Formula & Symmetry & Functional & Remark & Result & observed \\
\hline
SrCo2GeN & Cmcm & r²SCAN & - & maximum local magnetic moment 1.26 μ_B; net magnetization 0.00 T; magnitude of the spin polarisation of the Fermi-level density of states 0.00 %; energetic preference for ferromagnetism over the lowest-lying alternative ordering -91 meV per magnetic atom & - \\
Fe2B2O5 & P-1 & r2SCAN+U & - & maximum local magnetic moment 3.43 μ_B; net magnetization 0.00 T; energetic preference for ferromagnetism over the lowest-lying alternative ordering -4 meV per magnetic atom & - \\
Lu3Fe2Si3 & Cmcm & r²SCAN & - & maximum local magnetic moment 2.04 μ_B; net magnetization 0.00 T; magnitude of the spin polarisation of the Fermi-level density of states 0.00 %; energetic preference for ferromagnetism over the lowest-lying alternative ordering -93 meV per magnetic atom & - \\
orthorhombic cadmium manganese telluride (Cd$_3$MnTe$_4$) & Pmm2 & r²SCAN & - & maximum local magnetic moment 4.40 μ_B; net magnetization 0.00 T; energetic preference for ferromagnetism over the lowest-lying alternative ordering -25 meV per magnetic atom & - \\
Cd2MnTe3 & I-4m2 & r2SCAN+rVV10 & - & maximum local magnetic moment 4.35 μ_B; net magnetization 0.00 T; energetic preference for ferromagnetism over the lowest-lying alternative ordering -53 meV per magnetic atom & - \\
HfV3O9 & Ama2 & r2SCAN+U & the magnetic order is undecided & maximum local magnetic moment 0.62 μ_B; net magnetization 0.05 T; energetic preference for ferromagnetism over the lowest-lying alternative ordering 0.0 meV per magnetic atom & - \\
hexagonal CsNiF3 & P63/mmc & r2SCAN+U & the magnetic order is undecided & maximum local magnetic moment 1.73 μ_B; net magnetization 0.27 T; energetic preference for ferromagnetism over the lowest-lying alternative ordering 0.0 meV per magnetic atom & ordered moment 2.26 μB (for Ni, neutron diffraction); CsNiF3 (phase not stated): saturation moment per atom 0.12 μB (4.2 K, not the form ordering near 2.7 K) \\
orthorhombic barium iron oxide (Ba$_3$Fe$_2$O$_6$) & Cmce & r2SCAN+U & - & maximum local magnetic moment 3.55 μ_B; net magnetization 0.00 T; energetic preference for ferromagnetism over the lowest-lying alternative ordering -147 meV per magnetic atom & - \\
tetragonal Ti$_2$VPd intermetallic & P4/mmm & r²SCAN & - & maximum local magnetic moment 1.28 μ_B; net magnetization 0.00 T; magnitude of the spin polarisation of the Fermi-level density of states 0.00 %; energetic preference for ferromagnetism over the lowest-lying alternative ordering -17 meV per magnetic atom & - \\
Fe3Pd4Cu & P4/mmm & r²SCAN & - & maximum local magnetic moment 3.44 μ_B; net magnetization 1.18 T; magnitude of the spin polarisation of the Fermi-level density of states 50 %; energetic preference for ferromagnetism over the lowest-lying alternative ordering 51 meV per magnetic atom & - \\
Fe6CoGe & R-3m & r²SCAN & - & maximum local magnetic moment 2.93 μ_B; net magnetization 2.18 T; magnitude of the spin polarisation of the Fermi-level density of states 37 %; energetic preference for ferromagnetism over the lowest-lying alternative ordering 47 meV per magnetic atom & - \\
monoclinic Sr$_2$CoSi$_2$O$_7$ & C2/c & r2SCAN+U & - & maximum local magnetic moment 2.50 μ_B; net magnetization 0.00 T; energetic preference for ferromagnetism over the lowest-lying alternative ordering -3 meV per magnetic atom & Sr2CoSi2O7 (P-421m): ordered moment 2.86 μB (single crystal, for Co, 2.3 K, single-crystal neutron diffraction), saturation moment per atom 0.2917 μB (single crystal, in a saturating field, 2 K, high-field magnetization up to 32 T) \\